{"formula": "PbCdSSe", "sg": "R3m", "case": "at 2 GPa", "xc": "PET-OMat-S (machine-learned potential)", "remark": "without LO-TO splitting", "top zone-centre optical mode [cm⁻¹]": 209}
{"formula": "β-silicon nitride", "sg": "P63/m", "case": "+1.6% isotropic strain within the (11-20) plane", "xc": "r2SCAN+D4", "remark": "without LO-TO splitting", "top zone-centre optical mode [cm⁻¹]": 1050, "experimental value": "unstrained Si3N4 (P63/m): highest zone-centre phonon = 1047 cm⁻¹ (Raman)"}
{"formula": "alpha-zirconium", "sg": "P63/mmc", "case": "+3% isotropic strain within the (10-10) plane", "xc": "PBE", "remark": "without LO-TO splitting", "top zone-centre optical mode [cm⁻¹]": 124}
{"formula": "Sc2TeO6", "sg": "R-3", "xc": "MACE-MPA-0 (machine-learned potential)", "mean atomic volume [Å³/atom]": 15.1}
{"formula": "HfZrTi2O8", "sg": "P-4m2", "case": "-0.8% isotropic strain within the (110) plane", "xc": "PBEsol", "remark": "without LO-TO splitting", "top zone-centre optical mode [cm⁻¹]": 684}
{"formula": "diamond (carbon)", "case": "under biaxial strain of +3.6% in the (001) plane, other dimensions fixed", "xc": "vdW-DF-cx", "remark": "without LO-TO splitting", "top zone-centre optical mode [cm⁻¹]": 1226, "experimental value": "unstrained C (diamond, Fd-3m): highest zone-centre phonon = 1332 cm⁻¹ (single crystal, Raman)"}
{"formula": "Co2NiCu", "sg": "Pmm2", "case": "-3.6% isotropic strain within the (001) plane", "xc": "PBEsol", "density of electronic states g(E) within roughly 0.2 eV on either side of the Fermi level [states/eV per atom]": 1.043, "mean magnitude of the group velocity on the Fermi surface [10⁵ m/s]": 2.497, "spin polarization near E_F [%]": -68.58, "max. atomic spin moment m_s [μ_B]": 1.555, "E_strain [meV per atom]": 33.23, "direction-averaged in-plane stress σ_ip (positive for tension) [GPa]": -14.10}
{"formula": "TiSiO4", "sg": "P21", "xc": "SevenNet-0 (machine-learned potential)", "enthalpy of formation [eV/atom]": -2.96}
{"formula": "Ba4InNbO8", "sg": "C2/m", "case": "pressurized to 12 GPa", "xc": "r²SCAN", "computed smallest valence-to-conduction band gap at the same k-point [eV]": 3.163}
{"formula": "WRu3O8", "sg": "P2/m", "xc": "WC", "density of electronic states g(E) within roughly 0.4 eV on either side of the Fermi level [states/eV per atom]": 0.639}
{"formula": "CoNiCu2", "sg": "P4mm", "xc": "LDA", "computed VBM–CBM gap [eV]": 0.00}
{"formula": "K2CaC2O6", "sg": "R-3m", "case": "-1% biaxial strain in the (0001) plane", "xc": "PBE", "lattice constant a [Å]": 5.390, "length of lattice vector c [Å]": 18.77, "volumetric mass density [g cm⁻³]": 2.514, "mean NN distance [Å]": 1.675, "minimum distance from Ca to its nearest neighbors [Å]": 2.336, "d_max from Ca to its first coordination shell [Å]": 2.336, "experimental value": "unstrained K2CaC2O6 (buetschliite, R-3m): density = 2.61 g/cm³; unstrained K2CaC2O6 (R-3m): a = 5.387, c = 18.16 Å (diffraction)"}
{"formula": "Fe2RhCo", "sg": "Cmmm", "xc": "PBEsol", "lattice constant a [Å]": 5.729, "lattice parameter b [Å]": 11.66, "length of lattice vector c [Å]": 2.866, "volumetric mass density [g cm⁻³]": 9.491, "mean NN distance [Å]": 2.467, "minimum distance from Rh to its nearest neighbors [Å]": 2.528}
{"formula": "Se", "sg": "C2/m", "xc": "optB86b-vdW", "mean atomic volume [Å³/atom]": 22.7, "experimental value": "Se (P21/c): volume = 30.13 Å³/atom (diffraction)"}
{"formula": "SnW3S7Se", "sg": "P3m1", "xc": "LDA", "remark": "doubtful: it includes the strain energy of another functional's geometry", "enthalpy of formation [eV/atom]": -0.73}
{"formula": "Cd5S2SeTe2", "sg": "R3m", "case": "[0001] axis strained uniaxially by -1.5%", "xc": "PBEsol", "remark": "doubtful: the gap is so narrow that the bands may be crossed or inverted", "computed smallest valence-to-conduction band gap at the same k-point [eV]": 0.038}
{"formula": "Ca2MgH4P2O10", "sg": "P-1", "xc": "vdW-DF-C09", "conduction-band effective mass [m0]": 0.47}
{"formula": "Mg3S2Se", "sg": "P3m1", "xc": "r²SCAN", "mean atomic volume [Å³/atom]": 23.8}
{"formula": "FeB-type titanium monosilicide", "xc": "PBEsol", "density of electronic states g(E) within roughly 0.2 eV on either side of the Fermi level [states/eV per atom]": 0.313}
{"formula": "Ga2PN", "sg": "P-4m2", "case": "pressurized to 8 GPa", "xc": "MACE-MPA-0 (machine-learned potential)", "mean atomic volume [Å³/atom]": 14.7}
{"formula": "TiHfSi", "sg": "P63/mmc", "case": "+1.2% isotropic strain within the (0001) plane", "xc": "PBEsol", "lowest optical phonon frequency at Γ (imaginary shown as negative) [cm⁻¹]": 109.4}
{"formula": "Sr3HfTi2O9", "sg": "P4/mmm", "case": "+1% isotropic strain within the (100) plane", "xc": "r²SCAN", "hole effective mass m_h* harmonically averaged over directions [m0]": 1.436, "E_strain [meV per atom]": 2.860, "direction-averaged in-plane stress σ_ip (positive for tension) [GPa]": 3.840}
{"formula": "Cd2Zn3Se4Te", "sg": "Imm2", "xc": "HSEsol", "computed smallest valence-to-conduction band gap at the same k-point [eV]": 1.274}
{"formula": "Nb2Cr2CN", "sg": "P4mm", "xc": "PW91", "density of electronic states g(E) within roughly 0.2 eV on either side of the Fermi level [states/eV per atom]": 0.407}